DFT results

r²SCAN run on SiOS (space group I212121) finished: formation energy per atom = -1.8 eV per atom
r²SCAN run on SrBaSi4 (space group P6/mmm) finished: ratio of the second-largest to the largest principal plasma energy = 1
PET-MAD, harmonic (on a structure that the potential relaxed and DFT didn't) run on RbMg4PbBi2 (space group P4/mmm), element: Rb finished: minimum optical mode frequency at Γ from a machine-learning force field (MLFF, imaginary modes negative) = 48 cm⁻¹, highest Γ-point phonon frequency without LO-TO splitting (machine-learning potential) = 238 cm⁻¹, minimum phonon frequency over cell-doubling q-points with a machine-learned interatomic potential (negative values denote imaginary frequencies) = 18 cm⁻¹, MLIP minimum phonon frequency ω_min (negative if imaginary, otherwise 0) = 0 cm⁻¹, maximum phonon frequency (machine-learning potential) = 269 cm⁻¹, ⟨ωph⟩ (ML potential) = 130 cm⁻¹
r2SCAN, from the Fermi surface run on InBa3N (space group C2/m) finished: mean plasma frequency = 1.44 eV
r2SCAN, Reuss's bound at 300 K run on CaLaTc4Si4 (space group P4/mmm) finished: bulk modulus in the Reuss approximation at T = 300 K from the r2SCAN meta-GGA = 116.4 GPa
r²SCAN run on Rh2BeO4 (space group Fd-3m) finished: high-frequency dielectric constant ε∞ (r2SCAN) = 6.98
r2SCAN+rVV10 run on BaPt(CN)4 (space group P4/mmm) finished: formation energy per atom = -0.2 eV per atom
r2SCAN+U run on CrMoF6 (space group R-3) finished: cell volume per atom = 13 Å³ per atom
r²SCAN run on GaBe2LiS4 (space group I-4) finished: density ρ = 2.77 g cm⁻³, decomposition energy ΔEd (compound minus competing phases) = 35 meV per atom, E_coh per atom = 4.15 eV per atom
r2SCAN+U run on NiNa2O3 (space group C2/m) finished: cell volume per atom = 10 Å³ per atom
r²SCAN run on PtIrLu2 (space group Fm-3m) finished: electrical resistivity of a square nanowire 8 nm wide at 300 K (r2SCAN) = 12.3 μΩ-cm
r²SCAN run on Al2IrRh (space group P4/mmm) finished: ωp,min over all directions = 4.48 eV, highest Drude plasma frequency along any direction = 4.57 eV, square root of the Fermi-surface average of v_F² = 6.29 10⁵ m/s, resistivity × mean free path (ρλ) = 19.8 10⁻¹⁶ Ω m², minimum ρλ over the transport axes = 19.5 10⁻¹⁶ Ω m², product of bulk resistivity and mean free path along the least favourable axis = 20.4 10⁻¹⁶ Ω m²
r2SCAN+rVV10 run on HgCsCl3 (space group I4/mcm) finished: total magnetic moment per atom = 0.0 μB/atom
r²SCAN run on Nb2BS MAX phase finished: formation energy per atom = -1.0 eV per atom
an independent-particle absorption spectrum (r2SCAN+rVV10, shifted to HSE06's gap) run on CrCs2Cl6 (space group I4/mmm), gap: HSE06, wavelength: 589, thickness: 500 finished: calculated energy of the absorption threshold above the fundamental gap = 0.21 eV, spread of the absorption onset energy E_onset between polarisations = 0.31 eV, absorption coefficient at 589 nm = 2.03 per μm, theoretical maximum solar cell efficiency for a film 500 nm thick = 24.0 %, index of refraction n for 589 nm light = 1.88, birefringence at 589 nm = 0.029
r²SCAN run on Zr2CoP (space group Pmmn) finished: largest site-resolved magnetic moment = 0.77 μB, saturation magnetization = 0.00 T, magnitude of the spin polarization at the Fermi level = 0.0 %, FM stabilisation energy against the most favourable competing order = -13 meV per magnetic atom
r2SCAN+rVV10 run on NaF (space group P42/mcm) finished: cell volume per atom = 13 Å³ per atom; vs experiment: NaF (Fm-3m): volume 12.44 Å³/atom (303 K, diffraction)
r2SCAN+rVV10 run on ZnLi2GeO4 (space group Pmn21) finished: cell volume per atom = 11 Å³ per atom
r2SCAN, of the electrons alone, at long wavelengths run on MoVNaO6 (space group P-1) finished: RI = 1.975, birefringence = 0.362
r²SCAN run on Ir2CaP2 (space group P3221) finished: cell volume per atom = 18 Å³ per atom; vs experiment: volume 17.74 Å³/atom (diffraction)
r2SCAN+rVV10 run on K2BrCl5 (space group C2/m) finished: total magnetic moment per atom = 0.0 μB/atom
r2SCAN+rVV10 run on Zr2SiTe2 (space group R-3m) finished: total magnetic moment per atom = 0.0 μB/atom
r²SCAN run on perovskite-type Rh3ScB finished: TD-DFT optical penetration depth δp at λ = 30.4 nm = 11.1 nm, TD-DFT optical penetration depth δp at λ = 58.4 nm = 6.3 nm, 30.4 nm reflectivity calculated with time-dependent DFT = 2.2 %, 58.4 nm reflectivity calculated with time-dependent DFT = 16.3 %
PBEsol run on Ni2GaAl (space group Fm-3m) finished: ρ(300 K) = 8 μΩ-cm